tetragonal O3RuSr (I4/mcm, #140), -0.5% biaxial strain in the (110) plane; PET-OMat-S (machine-learned potential); volume 12 Å³ per atom [lab value: unstrained O3RuSr (Pnma): volume 12.08 Å³/atom (diffraction)]